We ran r²SCAN on BaZnPb [P6₃/mmc] and found that its volume per atom is 33.1 Å3/atom. Experimentally, it has a volume of 32.34 Å³/atom (diffraction). We ran r²SCAN+rVV10 on Sr₃Sc₂O₅Br₂ [I4/mmm] and found that its shear modulus μ is 43 GPa and its modulus of elasticity is 106 GPa. We ran r²SCAN on NiCoSe2 [Pmma] and found that its maximum local magnetic moment is 2.16 μ_B, its magnetization is 0.14 T and its magnitude of the spin polarisation of the Fermi-level density of states is 10 %. When TlBaPO₄ [Pnma] is calculated with HSEsol, the calculated energy band gap is 5.30 eV. We ran r²SCAN on Ra₂YTaO₆ [Fm-3m] and found that its volume per atom is 15.6 Å3/atom. We ran r²SCAN on ordered Na₁.₅Li₀.₅CoO₃ [P1] and found that its volume per atom is 13.1 Å3/atom. We ran r²SCAN on ordered AuIn₀.₅Ga₀.₅ [P6₃/mmc] and found that its volume per atom is 20.7 Å3/atom. We ran r²SCAN+rVV10 on Ni₂NbTe₂ [Pnma] and found that its volume per atom is 19.9 Å3/atom. We ran GGA-PBE on RbVF₃ [P6₃/mmc] and found that its net magnetic moment μ is 0.00 μB per atom. When ScRh₂B₂ [Fddd] is calculated with r²SCAN, the formation energy with respect to competing phases is 136 meV per atom and the total DOS at the Fermi energy is 0.44 per eV per atom. When Li₃VO₄ (trilithium vanadate) [Pmn2₁] is calculated with r²SCAN+rVV10, the bulk modulus K is 72 GPa. When Mn₃Rh₄Al [P4/mmm] is calculated with r²SCAN, the volume per atom is 13.8 Å3/atom. When Ba₂GeH₄ [Fmm2] is calculated with HSE, the calculated smallest direct gap is 1.20 eV and the theoretical density is 4.33 g/cc. We ran r²SCAN+rVV10 on TlAsO₃ [P-42₁c] (non-spin-polarized) and found that its volume per atom is 16.6 Å3/atom. When Ba₂FeRuO₆ [Fm-3m] (double counting: following, kelvin: 600) is calculated with PBEsol+DMFT at 600 K, the relative spectral weight of the magnetic ions at the poorer edge of that gap is 33 %. We ran r²SCAN on LiLu₂CuSe₄ [R-3m] and found that its calculated energy band gap is 0.93 eV. We ran HSE on NaLi2AlF6 [R3] and found that its calculated energy band gap is 10.25 eV. When PI₄Br [R3m] is calculated with r²SCAN+D4, the volume per atom is 46.9 Å3/atom. When GaVMo₂O₆ [R-3] is calculated with r²SCAN+U, the formation energy from the elements is -2.13 eV/atom. We ran GGA-PBE on KMn₂F₇ [C2/c] and found that its volume per atom is 15.8 Å3/atom. When LuOTe [I4/mmm] is calculated with GGA-PBE, the net magnetic moment μ is 0.00 μB per atom. We ran HSE on SrZn2P2 [P-3m1] and found that its calculated smallest direct gap is 1.79 eV. Experiment gives SrZn2P2 (P-3m1) a smallest direct gap of 1.89 eV (powder, diffuse reflectance). When Os₂NbIn [Fm-3m] is calculated with r²SCAN, the net magnetic moment μ is 0.00 μB per atom. When LiCuO [I4/mmm] is calculated with r²SCAN+rVV10, the theoretical density is 4.32 g/cc, the formation energy with respect to competing phases is 4 meV per atom and the E_coh is 4.17 eV/atom. We ran r²SCAN on NbV₅Ge₂C [Amm2] and found that its maximum local magnetic moment is 0.38 μ_B, its magnetization is 0.07 T and its magnitude of the spin polarisation of the Fermi-level density of states is 7 %. We ran GGA-PBE on U3IrSb4 [I-42d] and found that its maximum local magnetic moment is 1.98 μ_B, its magnetization is 0.30 T, its magnitude of the spin polarisation of the Fermi-level density of states is 82 % and its FM stabilisation energy against the most favourable competing order is 14 meV per magnetic atom. We ran r²SCAN on AlF3 [Pm-3m] and found that its theoretical density is 3.00 g/cc, its formation energy with respect to competing phases is 10 meV per atom and its E_coh is 5.42 eV/atom. Measurements on AlF3 (R-3c) find a density of 3.197 g/cm³ (293 K) and a cohesive energy of 5.35 eV per atom (heats of formation). We ran r²SCAN+rVV10 on MnCo₄Al₃ [Im-3m] and found that its formation energy from the elements is -0.43 eV/atom. We ran r²SCAN on Sc₂ZrH₆ [I4/mmm] and found that its net magnetic moment μ is 0.00 μB per atom. We ran PBE+U on Li2MnF4 [C2/m] and found that its maximum local magnetic moment is 4.29 μ_B, its magnetization is 0.00 T and its FM stabilisation energy against the most favourable competing order is -7 meV per magnetic atom. When InVF₃ [R-3] is calculated with r²SCAN+U, the net magnetic moment μ is 0.00 μB per atom. When La₂Fe₃O₆(BO₃)₂ [R-3] is calculated with r²SCAN, the theoretical density is 4.98 g/cc, the formation energy with respect to competing phases is 26 meV per atom and the E_coh is 6.00 eV/atom.